{"compound": "lithium gallate", "space_group": "Pna21", "system": "under biaxial strain of +1% in the (010) plane", "method": "mBJ", "effective mass of electrons [m₀]": 0.52}
{"compound": "WMoO6", "system": "freestanding sheet, uniaxial strain of +0.5% parallel to the shortest primitive vector", "method": "HSE", "calculated min. direct gap [eV]": 3.485}
{"compound": "HfTiS4", "space_group": "P2/m", "system": "+0.75% shear strain between [010] and [001]", "method": "PBE+D3(BJ)", "elastic strain energy [meV atom⁻¹]": 0.207, "τ [GPa]": 0.455}
{"compound": "Ca4HfN4", "space_group": "P-1", "system": "-2% biaxial strain in the (100) plane", "method": "GGA-PBEsol", "volume [Å3/atom]": 16}
{"compound": "tungsten trisulfide", "space_group": "P4/nmm", "method": "GGA-PBE", "volume [Å3/atom]": 33}
{"compound": "InAlSb2", "space_group": "P3m1", "method": "DFT-LDA", "minimum optical phonon frequency ω_min at the Γ point (imaginary modes negative) [cm^-1]": 37.23}
{"compound": "Pb5C4Ge", "space_group": "P3m1", "method": "GGA-PBEsol", "volume [Å3/atom]": 21}
{"compound": "Mo2TiN3", "space_group": "P2/m", "method": "DFT-LDA", "remark": "doubtful: it includes the strain energy of another functional's geometry", "enthalpy of formation [eV/atom]": -1.0}
{"compound": "WMo3S8", "space_group": "P-6m2", "method": "PBE+D3(BJ)", "volume [Å3/atom]": 17}
{"compound": "ZrTiCo2P2", "space_group": "P-4m2", "method": "r²SCAN+rVV10", "directionally averaged hole effective mass (harmonic mean) [m₀]": 1.053}
{"compound": "Mn2FePtPd4", "space_group": "Pmm2", "method": "r²SCAN", "remark": "not the ground state", "density of states within about 0.2 eV of the Fermi energy [states/eV per atom]": 0.502, "spin polarization around the Fermi energy [%]": -44.89, "largest atomic spin magnetic moment [μB]": 4.179}
{"compound": "SiO2", "space_group": "P6322", "system": "+2.4% biaxial strain in the (0001) plane", "method": "GGA-PBE", "a-axis lattice constant [angstrom]": 5.234, "c [angstrom]": 8.587, "crystal density [g/cm³]": 1.959, "mean distance to the closest neighbouring atom [angstrom]": 1.620, "minimum first-shell distance around O [angstrom]": 1.616, "maximum first-shell O–neighbour separation r_max [angstrom]": 1.624, "experimental value": "unstrained SiO2 (amorphous, fused quartz fiber): density 2.2 g/cm³; unstrained SiO2 (β-tridymite (intermediate), P6322): a = 5.01 Å"}
{"compound": "CdZnTe2", "space_group": "R3m", "system": "at a pressure of 1 GPa", "method": "GGA-PBE", "volume [Å3/atom]": 32}
{"compound": "eta-AuSn4", "space_group": "Ccce", "system": "under biaxial strain of -0.5% in the (001) plane", "method": "r²SCAN", "a-axis lattice constant [angstrom]": 6.460, "unit-cell parameter b [angstrom]": 11.98, "c [angstrom]": 6.560, "crystal density [g/cm³]": 8.791, "mean distance to the closest neighbouring atom [angstrom]": 2.887, "minimum first-shell distance around Sn [angstrom]": 2.887, "experimental value": "AuSn4 (Ccce): a = 6.547, b = 11.757, c = 6.496 Å (X-ray diffraction, on the paper's own axes); unstrained AuSn4 (η, PtSn4 type, Aea2): density 9.2 g/cm³"}
{"compound": "In3Ga2N5", "space_group": "R3m", "method": "GGA-PBE", "a-axis lattice constant [angstrom]": 3.429, "c [angstrom]": 42.24, "crystal density [g/cm³]": 6.417, "mean distance to the closest neighbouring atom [angstrom]": 2.048}
{"compound": "PbSi7C8", "space_group": "P3m1", "system": "+1.5% axial strain along [0001] at fixed cross-section", "method": "PET-MAD-S 1.6 (machine-learned potential)", "elastic strain energy [meV atom⁻¹]": 3.293, "uniaxial stress σ (positive in tension) [GPa]": 6.166}
{"compound": "NaZnAs", "space_group": "P4/nmm", "system": "+1.5% biaxial strain in the (001) plane", "method": "r²SCAN", "minimum optical phonon frequency ω_min at the Γ point (imaginary modes negative) [cm^-1]": 68.37}
{"compound": "YMoSi", "space_group": "P4/nmm", "system": "at the lattice parameters of YMnSi", "method": "RPBE", "density of states within about 0.2 eV of the Fermi energy [states/eV per atom]": 0.947}
{"compound": "TaTiN2", "space_group": "P-6m2", "method": "GGA-PBEsol", "crystal density [g/cm³]": 10.55, "mean distance to the closest neighbouring atom [angstrom]": 2.168, "a-axis lattice constant [angstrom]": 2.903, "c [angstrom]": 5.537, "average distance from the Ti site to its 6 nearest neighbors [angstrom]": 2.162}
{"compound": "CoCu", "space_group": "P63/mmc", "system": "uniaxial strain ε = -0.8% along [1-100]", "method": "GGA-PBEsol", "magnetic moment per atom [μB per atom]": 0.8}
{"compound": "BaSrPb2O6", "space_group": "Fm-3m", "method": "WC", "remark": "doubtful", "Voigt–Reuss–Hill shear modulus [GPa]": 61.49, "Young's modulus E in the Hill approximation [GPa]": 155.8, "elastic stiffness c11 [GPa]": 234.6, "elastic stiffness c12 [GPa]": 49.56, "elastic stiffness c44 [GPa]": 46.51, "VRH Poisson's ratio": 0.267}
{"compound": "LaYO3", "space_group": "P3m1", "system": "+1.2% biaxial strain in the (0001) plane", "method": "HSE06@PBE", "calculated min. direct gap [eV]": 6.160}
{"compound": "CoMn3B2", "space_group": "Fmm2", "method": "optB86b-vdW", "density of states within about 0.2 eV of the Fermi energy [states/eV per atom]": 1.148, "spin polarization around the Fermi energy [%]": 50.78, "largest atomic spin magnetic moment [μB]": 1.199}
{"compound": "In2GaSb3", "space_group": "Cc", "system": "under biaxial strain of +0.5% in the (010) plane", "method": "r²SCAN", "maximum first-shell Sb–neighbour separation r_max [angstrom]": 2.848, "strain perpendicular to the (010) plane [%]": -0.312}
{"compound": "Pb2SbVO6", "space_group": "Amm2", "system": "+2.25% biaxial strain in (100), no Poisson relaxation", "method": "PET-MAD-S 1.6 (machine-learned potential)", "elastic strain energy [meV atom⁻¹]": 3.962, "average of the two in-plane principal stresses (tension taken as positive) [GPa]": 1.558}
{"compound": "HfZr2WI12", "space_group": "R-3m", "method": "DFT-LDA", "crystal density [g/cm³]": 5.037, "mean distance to the closest neighbouring atom [angstrom]": 2.737, "a-axis lattice constant [angstrom]": 7.845, "c [angstrom]": 38.37, "average distance from the I site to its 2 nearest neighbors [angstrom]": 2.775}
{"compound": "Mg3PdCo8", "space_group": "P-4m2", "method": "GGA-PBEsol", "enthalpy of formation [eV/atom]": 0.0}
{"compound": "Nb3VSe8", "space_group": "P3m1", "system": "under +3.38% shear between [0001] and [1-100]", "method": "RPBE", "density of states within about 0.4 eV of the Fermi energy [states/eV per atom]": 0.645, "spin polarization around the Fermi energy [%]": -8.85, "largest atomic spin magnetic moment [μB]": 0.942}
{"compound": "titanium dioxide", "space_group": "P3121", "system": "+3.6% biaxial strain in (0001), no Poisson relaxation", "method": "GGA-PBEsol", "calculated min. direct gap [eV]": 3.126, "experimental value": "unstrained TiO2 (anatase, I41/amd): smallest direct gap 3.98 eV (experiment quoted from earlier work)"}
{"compound": "cubic sodium thioantimonate", "method": "LAK", "enthalpy of formation [eV/atom]": -1.0}
{"compound": "Hf4TiC2N3", "space_group": "R3m", "system": "uniaxial strain ε = +1.5% along [0001]", "method": "PW91", "density of states within about 0.2 eV of the Fermi energy [states/eV per atom]": 0.263}
{"compound": "SnGeHfSiO8", "space_group": "Imm2", "method": "r²SCAN", "volume [Å3/atom]": 10}